DFT results

intermetallic WAl in Pm-3m, cubic; HSE; density of states within about 0.4 eV of the Fermi level: 0.932 states/eV per atom
ScMnPt2 in I4/mmm; AM05; theoretical band gap: 0.00 eV
GeBi2Te4 in R-3m, rhombohedral, -0.5% uniaxial strain along [0001]; HSE; theoretical smallest direct gap: 1.017 eV; vs measured: unstrained GeBi2Te4 (R-3m): band gap = 0.18 eV
beta-NbNO, +1.5% biaxial strain in the (010) plane; DSH; theoretical band gap: 3.01 eV; vs measured: NbNO (P21/c): band gap = 2.1 eV (film)
titanium tantalum gallium carbide (Ti3TaGa2C2) in P3m1, trigonal; PET-MAD-S 1.6 (machine-learned potential); bulk modulus: 142 GPa
L11 CuPt, at 9 GPa; TPSS; density of states within about 0.2 eV of the Fermi level: 0.403 states/eV per atom; mean Fermi velocity: 7.759 10⁵ m/s
Be2Cd3Te5 in I-4m2; r²SCAN; energy of formation: -0.46 eV/atom
Sn6STe5 in P-3m1, trigonal, -4.5% biaxial strain in the (10-10) plane; N12; lowest optical phonon at the zone centre (negative if imaginary): -57.55 cm⁻¹
intermetallic Pt3Cu2 in R-3m, rhombohedral, at 16 GPa; r²SCAN; lattice constant a: 2.669 Å; lattice constant c: 31.98 Å; density: 17.99 g/cm³; mean distance to the nearest neighbour: 2.577 Å; shortest distance from Cu to its first shell of neighbours: 2.575 Å; longest distance from Cu to its first shell of neighbours: 2.669 Å
BaCu2SiTe3Se in Cm; GGA-PBEsol; energy of formation: -0.48 eV/atom
AlGaNP in P3m1, trigonal; SevenNet-l3i5 (machine-learned potential); volume: 15.5 Å³/atom
SnPb3Se3Te in R3m, rhombohedral; HSE; theoretical smallest direct gap: 0.624 eV